Simulation summary

BaCu<sub>2</sub>O<sub>3</sub> (barium copper oxide) (Cmmm, No. 65) / r²SCAN-L / computed band-gap energy: 0.0 eV
Pt4Pd6LiNi (I4/mmm) / MACE-MPA-0 (machine-learned potential) / Hill shear modulus: 58.80 GPa / E<sub>VRH</sub>: 158.0 GPa / elastic tensor component C<sub>11</sub>: 222.2 GPa / elastic tensor component C<sub>12</sub>: 148.8 GPa / elastic tensor component C<sub>13</sub>: 145.2 GPa / elastic tensor component C<sub>33</sub>: 197.6 GPa
GeClF (Pnma, No. 62) / HSE06 / computed band-gap energy: 3.9 eV
TaW<sub>2</sub>N<sub>3</sub> (tantalum tungsten nitride) (R32, No. 155) / r²SCAN+SOC / volume: 10 A^3/atom
intermetallic Cu<sub>3</sub>Sn<sub>2</sub>Pb (R32, No. 155) / PBEsol / K<sub>0</sub>: 87 GPa
TiIrSi (titanium iridium silicide) (P-62m, No. 189) / optB88-vdW / D(E) averaged from about 0.2 eV below to about 0.2 eV above E<sub>F</sub>: 0.744 states/eV per atom
intermetallic NbW (Fd-3m, No. 227) / PBEsol+DMFT / largest long-lived d-shell local moment in the paramagnetic state: 0.051 Bohr magnetons / max. instantaneous d moment: 1.712 Bohr magnetons / quasiparticle mass enhancement: 1.051
VMo<sub>5</sub>Ge<sub>2</sub> (vanadium molybdenum germanide) (P-4m2, No. 115) / PBEsol / intrinsic resistivity at 300 K: 20 uOhm cm
zinc-blende magnesium selenide / SOGGA / volume: 26 A^3/atom
titanium monosilicide (P4/mmm, No. 123) / PBEsol+SOC / D(E) averaged from about 0.2 eV below to about 0.2 eV above E<sub>F</sub>: 0.506 states/eV per atom / Fermi velocity averaged over the Fermi surface: 4.916 10⁵ m/s
SnCd<sub>2</sub>SiAs<sub>4</sub> (I-42m, No. 121) / PBEsol / K<sub>0</sub>: 60 GPa
intermetallic MoAl (Fd-3m, No. 227) / HSE12 / lowest q = 0 optical phonon frequency ν<sub>opt</sub> (minus sign if imaginary): 183.7 1/cm
MgVO3 (Cmcm), +0.8% biaxial strain in the (100) plane / HSE06 / net spin moment: 0.2 μ_B/atom
ScTaP2 (R-3m), on the lattice of ScZrP2 / LDA / D(E) averaged from about 0.2 eV below to about 0.2 eV above E<sub>F</sub>: 0.391 states/eV per atom / Fermi velocity averaged over the Fermi surface: 5.019 10⁵ m/s
ZrTa2MoSi2 (Cm) / r2SCAN / computed band-gap energy: 0.0 eV
Na4Ba3SrAs4 (P-43m) / PBEsol (remark: doubtful) / mean electronic dielectric constant ε<sub>∞</sub>: 6.873 / static refractive index n(0) averaged over directions: 2.622
Ru<sub>2</sub>CuPtO<sub>8</sub> (ruthenium copper platinum oxide) (Immm, No. 71) / HSE06 / lowest q = 0 optical phonon frequency ν<sub>opt</sub> (minus sign if imaginary): -173.8 1/cm
intermetallic TaMo<sub>5</sub> (Cmmm, No. 65), biaxially strained by +2% in the (001) plane / LDA / D(E) averaged from about 0.2 eV below to about 0.2 eV above E<sub>F</sub>: 0.529 states/eV per atom
MgCd3SSe3 (R3m), +2% biaxial strain in the (0001) plane / r2SCAN / volume: 28 A^3/atom
BaSrPb<sub>4</sub>Te<sub>6</sub> (barium strontium lead telluride) (C2/m, No. 12) / PET-OMat-S (machine-learned potential) / formation enthalpy: -0.9 eV per atom
ScInB<sub>2</sub>N<sub>4</sub> (I-42m, No. 121) / PBEsol / formation enthalpy: -0.5 eV per atom
intermetallic SrIrZn (P-6m2, No. 187) / vdW-DF / computed band-gap energy: 0.0 eV
B<sub>2</sub>PSb (R3m, No. 160), uniaxial [11-20] strain of +2%, laterally clamped / r2SCAN (remark: without LO-TO splitting) / highest-frequency Γ mode without LO–TO splitting: 775 1/cm
KTlS<sub>2</sub> (potassium thallium sulfide) (P-6m2, No. 187), in the unit cell of RbTlS<sub>2</sub> / HSE06 / mean NN distance: 2.710 Å / average K-site bond length (6 nearest neighbors): 3.494 Å
fergusonite lanthanum niobate (C2/c, No. 15), +2% biaxial strain in (010), no Poisson relaxation / r²SCANh / computed min. direct gap: 5.175 eV [expt.: LaNbO4 (C2/c): optical gap 4.35 eV (from a fit that allows for excitons, at an unstated temperature, by diffuse reflectance, on a powder)]
intermetallic AgCu<sub>2</sub>Al (Pmm2, No. 25) / r²SCAN+rVV10 / volume: 13 A^3/atom
Bi<sub>4</sub>As<sub>2</sub>Se<sub>3</sub> (P-3m1, No. 164) / mTASK / electron band mass: 0.13 m0
intermetallic Zr<sub>3</sub>Ag<sub>3</sub>Cu<sub>2</sub> (P-62m, No. 189) / r2SCAN / D(E) averaged from about 0.2 eV below to about 0.2 eV above E<sub>F</sub>: 1.008 states/eV per atom / Hill shear modulus: 32.74 GPa / E<sub>VRH</sub>: 89.81 GPa / elastic tensor component C<sub>11</sub>: 172.4 GPa / elastic tensor component C<sub>12</sub>: 84.89 GPa / elastic tensor component C<sub>13</sub>: 103.8 GPa
arsenic selenide (P-3m1, No. 164), at a pressure of 2 GPa / HSE12s / computed band-gap energy: 0.8 eV [expt.: As2Se3 (phase not stated) at ambient pressure: optical gap 1.78 eV (single crystal, 298 K, photon energy where absorption coefficient is 100 cm-1)]
Ba2YZrO6 (C2/m), -2.4% biaxial strain in the (001) plane / r2SCAN / lowest q = 0 optical phonon frequency ν<sub>opt</sub> (minus sign if imaginary): 70.45 1/cm
D022 Pd<sub>3</sub>Nb / vdW-DF3-opt1 / D(E) averaged from about 0.2 eV below to about 0.2 eV above E<sub>F</sub>: 0.483 states/eV per atom / Fermi velocity averaged over the Fermi surface: 4.519 10⁵ m/s
intermetallic Mo<sub>3</sub>Cu<sub>2</sub> (I4/mmm, No. 139) / mBEEF / volume: 14 A^3/atom